YSc2N3 (No. 63) | DFT-r2SCAN | formation energy per atom: -2.05 eV atom⁻¹
LaSO (No. 64) | DFT-PBEsol | electron effective mass m*: 0.63 m_e
SnSi4Ge5 (No. 160), +1.6% [0001] uniaxial strain | DFT-PBEsol | cell volume per atom: 22.8 A^3/atom
Pb2ZrSnO6 (No. 160) | DFT-PBE | formation energy per atom: -1.96 eV atom⁻¹
InGa3Al2N6 (No. 8), +2% [010] uniaxial strain | HSE06@PBE | calculated VBM–CBM gap: 3.03 eV
NaCrO2 (C2/m) | mBJ | magnetic moment per atom: 0.00 μB per atom
CuCo7 (P4/mmm) | DFT (LDA) | DOS near E_F (about ±0.2 eV): 1.192 states/eV per atom | spin polarization ratio near the Fermi energy: -69.27 % | largest local spin magnetic moment μ_spin: 1.607 μ_B
In3Al2Sb5 (No. 5) | DFT-r2SCAN | electron effective mass m*: 0.05 m_e
Ba3Pb2O7 (I4/mmm) | DFT-r2SCAN (remark: doubtful) | hole effective mass (harmonic mean over directions): 2.202 m_e
PbSrTi2O6 (No. 99), +3% [110] uniaxial strain | PET-OMat-S (machine-learned potential) | cell volume per atom: 12.7 A^3/atom
MgZnSnO4 (No. 74), +2% equibiaxial strain in (001) | DFT-PBEsol (remark: doubtful) | hole effective mass (harmonic mean over directions): 1.540 m_e
β-Fe2PO5, +1.6% [001] uniaxial strain | MACE-MPA-0 (machine-learned potential) | cell volume per atom: 11.7 A^3/atom [experiment: unstrained Fe2PO5 (I41/amd): volume = 11.08 Å³/atom (293 K, diffraction)]
YCrTeO6 (No. 163) | DFT-r2SCAN | magnetic moment per atom: 0.33 μB per atom
HfMoN2 (P-6m2) | SCAN | DOS near E_F (about ±0.2 eV): 0.392 states/eV per atom | Fermi velocity averaged over the Fermi surface: 4.516 10⁵ m/s
Co3Ni2Si10 (No. 12) | DFT-PBE | DOS near E_F (about ±0.4 eV): 0.222 states/eV per atom
BaSrF4 (No. 129) | DFT-PBEsol | D_calc: 4.732 g/cc | average nearest-neighbor distance ⟨d_NN⟩: 2.562 Å | lattice parameter a: 4.197 Å | unit cell dimension c: 11.99 Å | mean Ba-site bond distance (CN = 8): 2.633 Å